| formula | space group | method | result | measured |
|---|---|---|---|---|
| matlockite-type SrFI | - | GGA-PBE | average volume per atom 30.0 A^3/atom | - |
| orthorhombic SrInGe | #62 | GGA-PBEsol | formation energy from the elements -0.50 eV atom⁻¹ | - |
| hexagonal Al2SeS | #187 | PBE+D3 | electron effective mass 0.67 m_e | - |
| NiBr2 | R-3m | DFT-LDA | average volume per atom 21.8 A^3/atom | volume = 24.21 Å³/atom (diffraction) |